orthorhombic Ba2MgBi2 [Ibam, no. 72] was studied in PET-OMat-S (machine-learned potential), where its shear modulus (Hill average) equals 12.90 GPa, its Young's modulus (Hill average) equals 33.31 GPa, its Poisson's ratio (Hill average) equals 0.291, its longitudinal speed of sound in a polycrystal equals 2.733 km/s, its transverse speed of sound in a polycrystal equals 1.483 km/s and its elastic Debye temperature equals 143.3 K.

Experiment gives Mg2SiO4 (Pnma) a Young's modulus of 198 GPa (296 K, from the bulk modulus and Poisson's ratio measured by Chung). Experiment gives Mg2SiO4 (gamma) a shear modulus of 119 GPa. trigonal Mg2SiO4 [P-3m1, no. 164] was studied in rigid-ion Morse (force field), where its shear modulus (Hill average) equals 56.33 GPa, its Young's modulus (Hill average) equals 145.1 GPa, its elastic constant C11 equals 154.7 GPa, its elastic constant C12 equals 80.61 GPa, its elastic constant C13 equals 68.16 GPa and its elastic constant C33 equals 324.7 GPa.

Within PET-OMat-S (machine-learned potential), monoclinic Ba4Sr2Ca3 [C2/m, no. 12] is found to have a shear modulus (Hill average) of 7.73 GPa, a Young's modulus (Hill average) of 18.58 GPa, a Poisson's ratio (Hill average) of 0.201, a longitudinal speed of sound in a polycrystal of 2.683 km/s, a transverse speed of sound in a polycrystal of 1.641 km/s and an elastic Debye temperature of 142.5 K.

monoclinic Y3Ge2Si2 [C2/m, no. 12] was studied in PET-OMat-S (machine-learned potential), where its shear modulus (Hill average) equals 41.98 GPa, its Young's modulus (Hill average) equals 107.0 GPa, its Poisson's ratio (Hill average) equals 0.275, its longitudinal speed of sound in a polycrystal equals 5.093 km/s, its transverse speed of sound in a polycrystal equals 2.839 km/s and its elastic Debye temperature equals 339.4 K.

Within MACE-MPA-0 (machine-learned potential), orthorhombic RhPd3Au5 [Imm2, no. 44] is found to have a shear modulus (Hill average) of 40.89 GPa, a Young's modulus (Hill average) of 112.2 GPa, a highest zone-centre vibration of the computed cell of 155.2 cm⁻¹, an energy of mixing from RhPd8 and RhAu8 in the I4/mmm structure of -44.32 meV/atom, a Poisson's ratio (Hill average) of 0.372 and a longitudinal speed of sound in a polycrystal of 3.594 km/s.

monoclinic Ba3STeSe [P2/m, no. 10] was studied in PBEsol, where its shear modulus (Hill average) equals 21.89 GPa, its Young's modulus (Hill average) equals 55.20 GPa, its Poisson's ratio (Hill average) equals 0.261, its longitudinal speed of sound in a polycrystal equals 3.698 km/s, its transverse speed of sound in a polycrystal equals 2.103 km/s and its elastic Debye temperature equals 210.0 K.

Within PET-OMat-S (machine-learned potential), Mg4IrRhGe2 [P-6m2] is found to have a shear modulus (Hill average) of 52.93 GPa, a Young's modulus (Hill average) of 133.5 GPa, an elastic constant C11 of 195.8 GPa, an elastic constant C12 of 94.53 GPa, an elastic constant C13 of 44.89 GPa and an elastic constant C33 of 122.3 GPa.

Within PET-MAD-S 1.6 (machine-learned potential), Sn5CdTe5Se [Cm] is found to have a shear modulus (Hill average) of 10.92 GPa, a Young's modulus (Hill average) of 29.01 GPa, a highest zone-centre vibration of the computed cell of 140.4 cm⁻¹, a Poisson's ratio (Hill average) of 0.328, a longitudinal speed of sound in a polycrystal of 2.618 km/s and a transverse speed of sound in a polycrystal of 1.325 km/s.

Within PET-OMat-S (machine-learned potential), monoclinic K2ThAu2Te4 [C2/m, no. 12] is found to have a shear modulus (Hill average) of 6.59 GPa, a Young's modulus (Hill average) of 17.43 GPa, a Poisson's ratio (Hill average) of 0.323, a longitudinal speed of sound in a polycrystal of 2.000 km/s, a transverse speed of sound in a polycrystal of 1.023 km/s and an elastic Debye temperature of 103.7 K.

Within MACE-MPA-0 (machine-learned potential), monoclinic Ba2ZnAsSb [P21/m, no. 11] is found to have a shear modulus (Hill average) of 14.21 GPa, a Young's modulus (Hill average) of 36.37 GPa and a Poisson's ratio (Hill average) of 0.280.

Within rVV10, monoclinic In7GaTe4Se4 [Pm, no. 6] is found to have a shear modulus (Hill average) of 12.41 GPa, a Young's modulus (Hill average) of 32.12 GPa and a Poisson's ratio (Hill average) of 0.294.

BaCuCoF6 [C2] was studied in PET-OMat-S (machine-learned potential), where its shear modulus (Hill average) equals 16.92 GPa, its Young's modulus (Hill average) equals 45.83 GPa, its Poisson's ratio (Hill average) equals 0.354, its longitudinal speed of sound in a polycrystal equals 4.195 km/s, its transverse speed of sound in a polycrystal equals 1.991 km/s and its elastic Debye temperature equals 263.8 K.

cubic Mg2NH [Fd-3m, no. 227] was studied in PET-MAD-S 1.6 (machine-learned potential), where its shear modulus (Hill average) equals 52.44 GPa, its Young's modulus (Hill average) equals 130.1 GPa, its elastic constant C11 equals 112.2 GPa, its elastic constant C12 equals 69.38 GPa, its elastic constant C44 equals 93.99 GPa and its highest zone-centre vibration of the computed cell equals 842.0 cm⁻¹.

IrPt3Sb8 [R-3] was studied in PBEsol, where its shear modulus (Hill average) equals 51.87 GPa, its Young's modulus (Hill average) equals 136.7 GPa, its elastic constant C11 equals 192.0 GPa, its elastic constant C12 equals 86.66 GPa, its elastic constant C13 equals 98.48 GPa and its elastic constant C33 equals 173.7 GPa.

MgHg2S3 [Cmc21] was studied in PBEsol, where its shear modulus (Hill average) equals 15.94 GPa, its Young's modulus (Hill average) equals 43.84 GPa, its Poisson's ratio (Hill average) equals 0.375, its longitudinal speed of sound in a polycrystal equals 3.673 km/s, its transverse speed of sound in a polycrystal equals 1.641 km/s and its elastic Debye temperature equals 190.1 K.

Within MACE-MPA-0 (machine-learned potential), tetragonal Ti8Ni2CuAg [I4/mmm, no. 139] is found to have a shear modulus (Hill average) of 49.60 GPa, a Young's modulus (Hill average) of 132.4 GPa, a highest zone-centre vibration of the computed cell of 295.1 cm⁻¹, an energy of mixing from Ti4NiCu and Ti4NiAg in the P4/mmm structure of 13.30 meV/atom, a Poisson's ratio (Hill average) of 0.335 and a longitudinal speed of sound in a polycrystal of 5.779 km/s.